* Ti₆CSb (No. 148): DFT (PBEsol) (remark: without LO-TO splitting) highest Γ-point phonon frequency 683 1/cm
* Kr (Pm-3n), at 3 GPa: r2SCAN+D3(BJ) (remark: without LO-TO splitting) highest Γ-point phonon frequency 151 1/cm
* Sc2InAlN4 (Cm): PET-OMat-S (machine-learned potential) (remark: without LO-TO splitting) highest Γ-point phonon frequency 627 1/cm
* strontium aluminum niobate (Sr₂AlNbO₆) (No. 87): Hartree-Fock (remark: doubtful; without LO-TO splitting) highest Γ-point phonon frequency 917 1/cm
* AgNCO (No. 63), under biaxial strain of +2% in the (100) plane: r2SCAN+D3(BJ) (remark: without LO-TO splitting) highest Γ-point phonon frequency 2182 1/cm
* chalcopyrite CGSe (No. 122), under uniaxial strain of -0.8% in the [100] direction: DFT (r2SCAN) (remark: without LO-TO splitting) highest Γ-point phonon frequency 246 1/cm; vs measured: unstrained CuGaSe2 (chalcopyrite, I-42d): highest zone-centre phonon = 273 cm⁻¹ (single crystal, E mode, Raman)
* BeCdO₂ (No. 122), at a pressure of 12 GPa: DFT (r2SCAN) (remark: without LO-TO splitting) highest Γ-point phonon frequency 794 1/cm
* rock-salt indium monophosphide: hybrid DFT (HSE06) (remark: without LO-TO splitting) highest Γ-point phonon frequency 152 1/cm; vs measured: InP (zinc blende (B3), F-43m): highest zone-centre phonon = 306.9 cm⁻¹ (confocal micro-Raman)
* RbLiZnF₆ (No. 149): HSE03 (remark: without LO-TO splitting) highest Γ-point phonon frequency 471 1/cm
* Mg₂YAs₂ (No. 164): SOGGA (remark: without LO-TO splitting) highest Γ-point phonon frequency 289 1/cm
* Sc₂Se₂Te (No. 166): DFT (LDA) (remark: without LO-TO splitting) highest Γ-point phonon frequency 280 1/cm
* graphite (C) (P63/mmc), +2% uniaxial strain along [1-100]: vdW-DF3-opt1 (remark: doubtful; without LO-TO splitting) highest Γ-point phonon frequency 1556 1/cm; vs measured: unstrained C (graphite, P63/mmc): highest zone-centre phonon = 1588 cm⁻¹ (E1u infrared-active mode, infrared spectroscopy)